r²SCAN predicts that Y2MgS4 [Cmc21] has a cell volume per atom of 22 Å³ per atom.
r²SCAN gives Ga<sub>3</sub>Mg [Pm-3m] a cell volume per atom of 18 Å³ per atom.
r²SCAN gives Fr2RuO2F4 [C2/m, No. 12] a cell volume per atom of 20 Å³ per atom.
r²SCAN gives MnTbSi [Pnma] a cell volume per atom of 19 Å³ per atom. Experiment gives it a volume of 18.98 Å³/atom (diffraction).
r²SCAN gives SmRhSn [P-62m] a cell volume per atom of 22 Å³ per atom.
r2SCAN+rVV10 predicts that TaTi<sub>3</sub>Te<sub>8</sub> [R-3m] has a cell volume per atom of 28 Å³ per atom.
r2SCAN+U predicts that CsMnGaF6 [Imma] has a cell volume per atom of 16 Å³ per atom.
r²SCAN predicts that Zr<sub>2</sub>ScY [Amm2] has a cell volume per atom of 26 Å³ per atom.
r²SCAN gives In<sub>3</sub>Ir<sub>2</sub>Ti<sub>2</sub>Zr [Amm2] a cell volume per atom of 18 Å³ per atom.
r²SCAN predicts that W<sub>2</sub>CsO<sub>2</sub>F<sub>9</sub> [P2/c] has a cell volume per atom of 17 Å³ per atom.
r²SCAN gives Co<sub>2</sub>Sc<sub>3</sub> [P-3m1] a cell volume per atom of 18 Å³ per atom.
r2SCAN+rVV10 gives GdLiBr<sub>4</sub> [I4<sub>1</sub>/a] a cell volume per atom of 27 Å³ per atom.
r²SCAN gives Zr2Cu2Al [Cmmm] a cell volume per atom of 17 Å³ per atom.
r²SCAN predicts that Zn<sub>7</sub>Ag<sub>2</sub>Y<sub>3</sub> [R-3m] has a cell volume per atom of 18 Å³ per atom.
r²SCAN predicts that Pd4SnSb [C2/m] has a cell volume per atom of 18 Å³ per atom.
r2SCAN+rVV10 predicts that AcLa<sub>2</sub>S<sub>3</sub> [Immm] has a cell volume per atom of 26 Å³ per atom.
r²SCAN predicts that Zr2GaSi [P21/m] has a cell volume per atom of 18 Å³ per atom.
r²SCAN predicts that Sr<sub>4</sub>GeSb [C2/c] has a cell volume per atom of 38 Å³ per atom.
r2SCAN+U predicts that Cr<sub>4</sub>Cu<sub>3</sub>O<sub>12</sub> [Im-3] has a cell volume per atom of 10 Å³ per atom.
r2SCAN+rVV10 predicts that Bi<sub>2</sub>Ni<sub>3</sub>Te<sub>2</sub> [C2/m] has a cell volume per atom of 22 Å³ per atom.
r²SCAN predicts that LaTiRh [P4/nmm] has a cell volume per atom of 22 Å³ per atom.
r2SCAN+rVV10 gives ZrTiBi4 [I422] a cell volume per atom of 25 Å³ per atom.
r²SCAN predicts that Zr2PtGa8 [P4/mmm] has a cell volume per atom of 17 Å³ per atom.
r2SCAN+U+rVV10 gives Ti<sub>2</sub>LiI<sub>6</sub> [P-1] a cell volume per atom of 34 Å³ per atom.
r²SCAN gives Cr<sub>4</sub>FeCuSe<sub>4</sub>S<sub>4</sub> [F-43m] a cell volume per atom of 19 Å³ per atom.
r²SCAN gives Cu<sub>4</sub>Pd<sub>3</sub>Ni [Immm] a cell volume per atom of 13 Å³ per atom.
r²SCAN predicts that HoTiGe [P4/nmm] has a cell volume per atom of 21 Å³ per atom. Experimentally, it has a volume of 20.30 Å³/atom (diffraction).
r2SCAN+rVV10 gives Bi<sub>4</sub>Ca<sub>12</sub>PN<sub>3</sub> [Im-3m] a cell volume per atom of 25 Å³ per atom.
r²SCAN predicts that ZrPdCuAl [P-3m1] has a cell volume per atom of 16 Å³ per atom.
r²SCAN predicts that GaPtRhLi [F-43m] has a cell volume per atom of 13 Å³ per atom.
r2SCAN+U predicts that Ba4Mn3AmO12 [R-3m] has a cell volume per atom of 14 Å³ per atom.
r2SCAN+rVV10 predicts that Rb<sub>5</sub>PSe<sub>4</sub>F<sub>2</sub> [Amm2] has a cell volume per atom of 33 Å³ per atom.